Task: estimate the hybrid DFT (HSE06) result for Au3ZnY2Mg2 (space group I4mm).
Answer: calculated E_gap 0.0 eV

Q: What does DFT-LDA give for Ba3CaN2O (space group P4/mmm)?
A: The N(E) within ~0.2 eV of E_F is 0.738 states/eV per atom.

Task: estimate the HLE16 result for ordered Cs1.5K0.5AgAs (space group Pm).
Answer: hole effective mass (harmonic mean over directions) 2.723 m_e

Q: What does DFT (r2SCAN) give for beryllium arsenide (space group P63/mmc)?
A: The ρ is 3.829 g/cm3, the nearest-neighbor distance averaged over all atoms is 2.230 Å, the lattice parameter a is 3.736 Å, the lattice constant c is 12.69 Å and the mean first-shell distance ⟨R⟩ for the As site is 2.277 Å.

Q: What does RPA@r2SCAN give for NiAs-type beryllium telluride (space group P63/mmc)?
A: The energy difference ΔE with respect to the zincblende phase is 576.2 meV atom⁻¹.

Task: estimate the GFN1-xTB (tight binding) result for h-BN (space group P63/mmc) (+1% uniaxial strain along [11-20]).
Answer: strain energy 2.186 meV atom⁻¹ and uniaxial stress σ (positive in tension) 7.476 GPa

Q: What does DFT (r2SCAN) give for rutile-type iridium dioxide?
A: The atomic volume is 11 Å³ per atom.
Experiment gives it a volume of 10.68 Å³/atom (diffraction).

Task: estimate the r2SCAN+rVV10 result for LaPdGe (space group I41md).
Answer: formation energy per atom -1.0 eV atom⁻¹

Task: estimate the AM05 result for PbSbO2Br (space group Cmcm).
Answer: one-third of the trace of the high-frequency dielectric tensor 6.041 and direction-averaged n(0) 2.458

Q: What does DFT-LDA give for GaTa4SiN2 (space group P-6m2) (on the lattice of V4GaSiN2)?
A: The calculated E_gap is 0.0 eV.

Q: What does optB86b-vdW give for HfSnSSe3 (space group Cm) (remark: doubtful: it includes the strain energy of another functional's geometry)?
A: The formation energy per atom is -0.9 eV atom⁻¹.

Q: What does MACE-MPA-0 (machine-learned potential) give for Zr2NiPb (space group P21/m) (remark: doubtful: it relaxed to a cell whose proportions differ from the given one's by over 8%; without LO-TO splitting)?
A: The highest optical phonon frequency at Γ is 155 cm⁻¹.

Q: What does HISS give for anticotunnite lithia (+1% uniaxial strain along [010], other dimensions held)?
A: The calculated E_gap is 8.5 eV.
As measured, unstrained Li2O (Fm-3m) has a band gap of 8.0 eV.

Q: What does DFT (PBEsol) give for CsKPdC2 (space group P3m1)?
A: The atomic volume is 26 Å³ per atom.

Q: What does hybrid DFT (HSE06) give for WZr3Ti2C3 (space group P3m1)?
A: The calculated E_gap is 0.0 eV.

Q: What does PET-OMat-S (machine-learned potential) give for PbTl2HgBr4 (space group C2/m) (remark: without LO-TO splitting)?
A: The highest optical phonon frequency at Γ is 115 cm⁻¹.